{"formula": "Ca2ZrS2Se2", "sg": "I4/mmm", "xc": "PET-OMat-S (machine-learned potential)", "cell volume per atom [Å³/atom]": 26}
{"formula": "W5Cu", "sg": "P4/mmm", "xc": "r²SCAN", "cell volume per atom [Å³/atom]": 15}
{"formula": "ZrNbSe4", "sg": "P2/m", "xc": "r2SCAN+rVV10", "cell volume per atom [Å³/atom]": 24}
{"formula": "La2Fe2O3S2", "sg": "I4/mmm", "xc": "r²SCAN", "cell volume per atom [Å³/atom]": 16}
{"formula": "27H-SiC", "sg": "P3m1", "case": "-0.5% uniaxial strain along [11-20]", "experiment": "unstrained SiC (R3m): volume 10.36 Å³/atom (diffraction)", "xc": "r²SCAN", "cell volume per atom [Å³/atom]": 10}
{"formula": "TaRhAuZn", "sg": "I-4m2", "xc": "GGA-PBEsol", "cell volume per atom [Å³/atom]": 15}
{"formula": "CN2OSe2", "sg": "P2_12_12_1", "case": "at p = 2 GPa", "xc": "r2SCAN+D3(BJ)", "cell volume per atom [Å³/atom]": 16}
{"formula": "C8H4N2Se2", "sg": "P2_1/c", "case": "at p = 0.5 GPa", "xc": "HSE06+D3", "cell volume per atom [Å³/atom]": 12}
{"formula": "Ta5Al", "sg": "C2/m", "case": "at p = 3 GPa", "xc": "r2SCAN+SOC", "cell volume per atom [Å³/atom]": 17}
{"formula": "Y2HfIr3", "sg": "P4/mmm", "xc": "r²SCAN", "cell volume per atom [Å³/atom]": 19}
{"formula": "Au2Al", "sg": "P6_3/mmc", "xc": "GGA-PBEsol", "cell volume per atom [Å³/atom]": 16}
{"formula": "IrCr2SbO8", "sg": "Cmmm", "xc": "r²SCAN", "remark": "doubtful", "cell volume per atom [Å³/atom]": 11}
{"formula": "CaAgGa3", "sg": "I-4m2", "xc": "HSE", "cell volume per atom [Å³/atom]": 20}
{"formula": "ZrPd6Ga", "sg": "Cmmm", "case": "Cmmm ordering", "xc": "r²SCAN", "cell volume per atom [Å³/atom]": 15}
{"formula": "Mg2AgAlTe4", "sg": "I-42m", "case": "-0.5% biaxial strain parallel to (100)", "xc": "HSE", "cell volume per atom [Å³/atom]": 32}
{"formula": "WMo3S4Se2Te2", "sg": "P3m1", "case": "ordered P3m1 structure with 8% unlike-atom pairs", "xc": "rev-vdW-DF2", "cell volume per atom [Å³/atom]": 20}
{"formula": "Mg6Zr3Sc5", "sg": "Amm2", "case": "ordered Amm2 structure with 62% unlike-atom pairs", "xc": "MACE-MPA-0 (machine-learned potential)", "cell volume per atom [Å³/atom]": 23}
{"formula": "VW2AlC2", "sg": "P6_3/mmc", "xc": "r²SCAN", "cell volume per atom [Å³/atom]": 12}
{"formula": "Hf2ReRh", "sg": "P4/mmm", "xc": "DFT-LDA", "cell volume per atom [Å³/atom]": 17}
{"formula": "MgCdHg2Se4", "sg": "Pmm2", "xc": "r2SCAN+D3(BJ)", "cell volume per atom [Å³/atom]": 28}
{"formula": "CsCoS2", "sg": "Immm", "case": "-0.75% biaxial strain parallel to (100)", "xc": "PET-OMat-S (machine-learned potential)", "remark": "doubtful: it relaxed to a cell whose proportions differ from the given one's by over 8%", "cell volume per atom [Å³/atom]": 28}
{"formula": "TiHf2NbO8", "sg": "Cm", "case": "-1.2% uniaxial strain along [001]", "xc": "SevenNet-l3i5 (machine-learned potential)", "cell volume per atom [Å³/atom]": 13}
{"formula": "β-InSe", "xc": "HSE06+D3", "cell volume per atom [Å³/atom]": 30}
{"formula": "AgInSe2", "sg": "Amm2", "experiment": "AgInSe2 (I-42d): volume 27.00 Å³/atom (diffraction)", "xc": "GGA-PBEsol", "cell volume per atom [Å³/atom]": 28}